Calculated properties

Compound  Space group  Functional  Volume [Å^3/atom]  experiment
C2CrMgO6  P-1  r²SCAN+U+rVV10  9.6  -
Be17Mn2  R-3m  DFT (r2SCAN)  8.5  -
GeIn  P-4m2  DFT (r2SCAN)  24.8  -
MoN  P-43m  DFT (r2SCAN)  10.2  MoN (P63mc): volume = 10.01 Å³/atom (diffraction)
Al7Mn3Sc3Si5  P63/mmc  DFT (r2SCAN)  14.7  volume = 15.24 Å³/atom (299 K, diffraction)
Cu3Zn2O5  P-4m2  DFT (r2SCAN)  11.2  -
C2PtS2Sr5  Cmcm  DFT (r2SCAN)  27.4  -
L21 GaPd2Sc  -  DFT (r2SCAN)  15.9  volume = 15.97 Å³/atom (diffraction)